First-principles data

At the DFT (r2SCAN) level, hauerite (MnS2) shows a formation energy from the elements of -0.72 eV/atom. When it is measured, the formation enthalpy is -223.8 kJ/mol (hauerite, 298 K).
At the hybrid DFT (HSE06) level, calcium-ferrite-type CaGa2O4 [Pnma] shows a calculated E_g (direct) of 5.19 eV, a density of 5.63 g/cm³ and a decomposition energy ΔE_d (compound minus competing phases) of 43 meV atom⁻¹.
At the r²SCAN+rVV10 level, the (10-10) surface of SnO [P31c] shows a specific surface energy of 0.42 J/m2.
According to DFT-PBEsol, Zr2BeSi2As2 [No. 115] has a density of 5.69 g/cm³, a decomposition energy ΔE_d (compound minus competing phases) of -12 meV atom⁻¹ and an electronic DOS g(E_F) of 0.08 per eV per atom.
According to HSE06+D3, LiBTe2 [I-42d] has a formation energy from the elements of -0.28 eV/atom.
At the r²SCANh level, MgGa(CN2)2F [No. 2] shows a total magnetic moment per atom of 0.00 μ_B/atom.
At the DFT (r2SCAN) level, MgTi2O5 [C2/c] shows a cell volume per atom of 10.5 Å3/atom. As measured, MgTi2O5 (Cmcm) has a volume of 11.37 Å³/atom (diffraction).
At the DFT (r2SCAN) level, Zr7NbW [R3] shows a formation energy from the elements of 0.08 eV/atom.